Calculated properties

Within LDA, a neutral Al-on-Sc antisite in AlScCl6 [R3] (supercell of 32 atoms) is found to have a calculated largest energy gap near the Fermi level of 3.554 eV and a calculated HOMO-LUMO gap of 3.554 eV.

Within HSE06, a Cl-for-Te substitution in Sn2STe [Pmc2_1] (site fraction 1/8) is found to have a calculated largest energy gap near the Fermi level of 0.241 eV and a calculated HOMO-LUMO gap of 0.000 eV.

A neutral Zn vacancy (site 4 of 4) in Mg3Zn4Se7 [R3m] (42-atom cell) was studied in HSE06 (remark: doubtful), where its calculated largest energy gap near the Fermi level equals 2.223 eV.

An Al-for-Si substitution (next to 4 Si) in GeSi2 [Pmna] (site fraction 1/16) was studied in HSE06 (remark: doubtful: the k-points may have missed a band edge, or a crossing of bands), where its calculated largest energy gap near the Fermi level equals 0.871 eV.

Within HSE06, a Sb-for-In substitution in thortveitite-type In2Si2O7 (site fraction 1/10) is found to have a calculated largest energy gap near the Fermi level of 3.288 eV and a calculated HOMO-LUMO gap of 3.288 eV.

Within HSE06, an As-for-Sb substitution (site 1 of 3) in BiSb3S6 [P2_1/m] (16.7% As doping) is found to have a calculated largest energy gap near the Fermi level of 1.317 eV and a calculated HOMO-LUMO gap of 1.317 eV.

Within rSCAN, AlB3N4 [P-43m] is found to have a calculated largest energy gap near the Fermi level of 4.176 eV and a calculated HOMO-LUMO gap of 4.176 eV.

Hg substituting for Zn (site 3 of 4) in Zn4S3Se [R3m] (1 in 16) was studied in HSE06, where its calculated largest energy gap near the Fermi level equals 2.536 eV and its calculated HOMO-LUMO gap equals 2.536 eV.

A neutral vacancy on the Sn sublattice in Sr6SiSn2 [P31m] (supercell of 27 atoms) was studied in revM06 (remark: doubtful: a hybrid seldom loses a moment, so this one has probably kept a false state from its start), where its calculated largest energy gap near the Fermi level equals 1.591 eV, its calculated HOMO-LUMO gap equals 1.591 eV, its net magnetic moment of the simulation cell (spin only) equals 0.000 μB and its maximum site-projected spin moment equals 0.000 μB.

Measurements on undoped Bi2Te3 (tellurobismuthite, R-3m) find a band gap of 0.15 eV. Ge substituting for Bi in rhombohedral Bi2Te3 [R-3m] (1 in 14) was studied in HSE06+D3(BJ), where its calculated largest energy gap near the Fermi level equals 0.777 eV and its calculated HOMO-LUMO gap equals 0.000 eV.

Within HSE06, Al2GaSc4N7 [Cm] is found to have a calculated largest energy gap near the Fermi level of 1.862 eV and a calculated HOMO-LUMO gap of 1.862 eV.

Within r2SCANh, a Hg-for-Zn substitution in ZnAg2SiO4 [Pc] (site fraction 1/4) is found to have a calculated largest energy gap near the Fermi level of 1.571 eV and a calculated HOMO-LUMO gap of 1.571 eV.

Within optB88-vdW, a Ti-for-In substitution (6-fold site) in brownmillerite In2Sr2O5 [Ima2] (site fraction 1/8) is found to have a calculated largest energy gap near the Fermi level of 1.771 eV and a calculated HOMO-LUMO gap of 0.000 eV.

Within PBEsol, a neutral vacancy on the Zn sublattice (site 2 of 5) in Zn5CdS5Se [Cm] (supercell of 36 atoms) is found to have a calculated largest energy gap near the Fermi level of 1.655 eV and a calculated HOMO-LUMO gap of 0.000 eV.

Within PBE0, a neutral Te-on-Se antisite in NbK3Se2Te2 [Fmm2] (supercell of 32 atoms) is found to have a calculated largest energy gap near the Fermi level of 2.566 eV and a calculated HOMO-LUMO gap of 2.566 eV.

In the lab, undoped VLaO4 (monoclinic monazite, P21/c) shows a band gap of 3.5 eV (powder). Within HSE06, a Hf-for-vanadium substitution in VLaO4 [P2_1/c] (site fraction 1/4) is found to have a calculated largest energy gap near the Fermi level of 2.583 eV, a calculated HOMO-LUMO gap of 2.234 eV, a net magnetic moment of the simulation cell (spin only) of 1 μB and a maximum site-projected spin moment of 0.768 μB.

A Cd-for-Hg substitution in HHgOF [P2_12_12_1] (site fraction 1/8) was studied in rev-vdW-DF2, where its calculated largest energy gap near the Fermi level equals 1.178 eV and its calculated HOMO-LUMO gap equals 1.178 eV.

A Se-for-W substitution in WZnO4 [P2/c] (site fraction 1/4) was studied in HSE06, where its calculated largest energy gap near the Fermi level equals 3.766 eV and its calculated HOMO-LUMO gap equals 3.766 eV.

Within HSEsol, MoCu2O5 [C2/m] (remark: doubtful) is found to have a calculated largest energy gap near the Fermi level of 2.697 eV.

A neutral vacancy on the Ti sublattice in TiZnF6 [P-31c] (supercell of 48 atoms) was studied in AM05, where its calculated largest energy gap near the Fermi level equals 2.372 eV and its calculated HOMO-LUMO gap equals 0.329 eV.

A Lu-for-Zr substitution in Zr2La2O7 pyrochlore (site fraction 1/8) was studied in PBEsol (remark: doubtful: the moment doesn't fit the electron count, so bands are partly filled on this k-mesh), where its calculated largest energy gap near the Fermi level equals 3.647 eV and its calculated HOMO-LUMO gap equals 0.000 eV.

Ba2CaS3 [P-3m1] was studied in r2SCAN, where its calculated largest energy gap near the Fermi level equals 2.496 eV and its calculated HOMO-LUMO gap equals 2.496 eV.

Experiment gives undoped Tl2Au4S3 (phase not stated) a band gap of 1.63 eV (direct). Within PBEsol, Ni substituting for Au (site 2 of 2) in Tl2Au4S3 [Pmmn] (1 in 16) (remark: doubtful) is found to have a calculated largest energy gap near the Fermi level of 0.608 eV.

Within HSE06, an Ag-for-Cd substitution (site 2 of 2) in Hg2Cd3Se5 [Cm] (site fraction 1/9) is found to have a calculated largest energy gap near the Fermi level of 0.610 eV and a calculated HOMO-LUMO gap of 0.000 eV.

YAgS2 [Pnma] was studied in HSE06, where its calculated largest energy gap near the Fermi level equals 3.329 eV and its calculated HOMO-LUMO gap equals 3.329 eV.

A Si-for-As substitution in Ga6P4AsSb [Pm] (site fraction 1/4) was studied in r2SCAN+D4, where its calculated largest energy gap near the Fermi level equals 0.722 eV and its calculated HOMO-LUMO gap equals 0.000 eV.

S substituting for As (site 2 of 3) in Ga7P4As3 [Cm] (1 in 9) was studied in MS-PBEl, where its calculated largest energy gap near the Fermi level equals 0.999 eV and its calculated HOMO-LUMO gap equals 0.000 eV.

PoSbBr [P3m1] was studied in HSE06+D3(BJ), where its calculated largest energy gap near the Fermi level equals 0.780 eV and its calculated HOMO-LUMO gap equals 0.780 eV.

A Hf-for-Sc substitution in ScCs2Cl5 [P4/mmm] (site fraction 1/4) was studied in vdW-DF2, where its calculated largest energy gap near the Fermi level equals 3.351 eV and its calculated HOMO-LUMO gap equals 0.000 eV.

Within HSE06, In3BN4 [P6_3mc] is found to have a calculated largest energy gap near the Fermi level of 1.176 eV and a calculated HOMO-LUMO gap of 1.176 eV.

A Cd-for-In substitution (next to 4 As) in In5As3S3 [Pm] (site fraction 1/15) was studied in HSE06 (remark: doubtful), where its calculated largest energy gap near the Fermi level equals 0.517 eV, its net magnetic moment of the simulation cell (spin only) equals 0.500 μB and its maximum site-projected spin moment equals 0.143 μB.

Within rVV10, SnGeBi2Te5 [R3m] is found to have a calculated largest energy gap near the Fermi level of 0.293 eV and a calculated HOMO-LUMO gap of 0.293 eV.